Calculated properties

## Mn3Fe5 (space group No. 35), +4.5% shear strain between [100] and [001]
DFT (PBEsol) results
net moment: 1.63 μB/atom

## CrTaNb2N4 (space group No. 166)
DFT (LDA) results
net moment: 0.27 μB/atom

## Fe5Ni3 (space group No. 5), -4.5% uniaxial strain along [010]
DFT (PBEsol) results
net moment: 1.77 μB/atom
experiment: unstrained Fe0.625Ni0.375 (alloy): saturation moment per atom = 1.914 μB (2 K, mean moment, mainly fcc)

## HfWTi2O8 (space group No. 35)
r²SCAN+rVV10 results
net moment: 0.17 μB/atom

## LaVSe4 (space group No. 10)
rVV10 results
net moment: 0.25 μB/atom

## BaMn2Sb2 (space group No. 139)
SCAN results
remark: not the ground state
net moment: 1.65 μB/atom

## Pb2ZrRuO6 (space group No. 12)
DFT (PBE) results
net moment: 0.20 μB/atom

## GdCuInO4 (space group No. 107)
TPSS results
net moment: 0.99 μB/atom

## MnGaAlS4, sheet, +3% uniaxial strain in its plane, at right angles to a shortest lattice vector
DFT (PBE) results
net moment: 0.64 μB/atom

## NiPt (space group No. 166)
DFT (PBE) results
net moment: 0.51 μB/atom
experiment: Ni0.5Pt0.5 (alloy, Fm-3m): saturation moment per atom = 0.22 μB (average moment per atom)

## Fe5CoPtNi (space group No. 123)
DFT (PBE) results
net moment: 1.92 μB/atom

## GeMn3CoO7 (space group No. 173)
DFT (r2SCAN) results
net moment: 1.17 μB/atom

## tetrataenite (NiFe), +1.5% uniaxial strain along [001], other dimensions held
DFT (r2SCAN) results
net moment: 1.77 μB/atom
experiment: unstrained Fe0.5Ni0.5 (alloy, Fm-3m): saturation moment per atom = 1.56 μB (single crystal, 300 K, disordered, volume magnetization)

## Mn2SnO5 (space group Cmcm)
DFT (r2SCAN) results
net moment: 0.00 μB/atom

## stannite-type Cu2FeGeS4
DFT (PBEsol) results
remark: not the ground state
net moment: 0.49 μB/atom

## Fe9CoPt2 (space group No. 10), +3.6% shear strain between [001] and [010]
DFT (PBEsol) results
net moment: 2.22 μB/atom

## CoPtAl2 (space group P4/mmm), +2% biaxial strain in the (001) plane, other dimensions held
RPBE results
net moment: 0.19 μB/atom

## LaCeBr6 (space group No. 174), +3% uniaxial strain along [0001]
DFT (PBE) results
net moment: 0.12 μB/atom

## HfTi2VO8 (space group Pm), +2.4% uniaxial strain along [100]
DFT (r2SCAN) results
net moment: 0.08 μB/atom

## hexagonal FeTe (space group No. 194)
rev-vdW-DF2 results
net moment: 0.82 μB/atom

## CuMnO2 (space group No. 12), +1.8% shear strain between [001] and [010]
hybrid DFT (HSE06) results
remark: not the ground state
net moment: 1.00 μB/atom

## L12 MnZn3 (space group No. 221), on the lattice of TiZn3
DFT (PBEsol) results
net moment: 0.70 μB/atom

## CuFeV4O12 (space group No. 2), -0.5% uniaxial strain along [100]
DFT (LDA) results
net moment: 0.28 μB/atom

## Ni, -1% biaxial strain in the (111) plane
DFT (r2SCAN) results
net moment: 0.71 μB/atom
experiment: unstrained Ni (Fm-3m): saturation moment per atom = 0.6 μB (bulk)

## Na2FeO3 (space group Cmc21), +1% biaxial strain in the (001) plane, other dimensions held
PW91 results
net moment: 0.00 μB/atom

## In2Ti3VO9 (space group No. 12)
PBE+U results
net moment: 0.07 μB/atom

## Sr3Fe2O5Br2 (space group I4/mmm), +1.5% uniaxial strain along [001]
DFT (LDA) results
net moment: 0.63 μB/atom

## TiVO3 (space group R-3), -2% biaxial strain in the (0001) plane
DFT (PBE) results
remark: not the ground state
net moment: 0.26 μB/atom

## Fe6PtNi (space group No. 123)
DFT (PBEsol) results
net moment: 2.18 μB/atom

## Ti2VCo3 (space group No. 156), at 6 GPa
DFT (LDA) results
net moment: 0.10 μB/atom

## W4CrN5 (space group No. 87), at 3 GPa
DFT (PBEsol) results
net moment: 0.32 μB/atom

## HfNbTi2O8 (space group No. 35), +4.5% shear strain between [100] and [001]
hybrid DFT (HSE06) results
net moment: 0.08 μB/atom